{"formula": "Zr₃In₃Al₂", "sg": "P6̄2m, no. 189", "xc": "HSE06", "volume [Å³/atom]": 20.9}
{"formula": "Ni₃CuN", "sg": "Pm3̄m, no. 221", "xc": "r²SCAN", "density [g/cm³]": 8.325, "mean distance to the nearest neighbour [Å]": 2.002, "lattice constant a [Å]": 3.699, "mean distance from the Ni site to its 2 nearest neighbours [Å]": 1.849, "lab value": "a = 3.742 Å (polycrystal)"}
{"formula": "ordered Hf₀.₂Zr₀.₈S₀.₆Se₁.₄", "sg": "P3m1, no. 156", "case": "+2% uniaxial strain parallel to [112̄0]", "xc": "r²SCAN+rVV10", "computed band gap [eV]": 0.65}
{"formula": "AgNaSn₂I₆", "sg": "R3, no. 146", "xc": "r²SCAN", "hole mass (harmonic mean over directions) [m_e]": 0.370}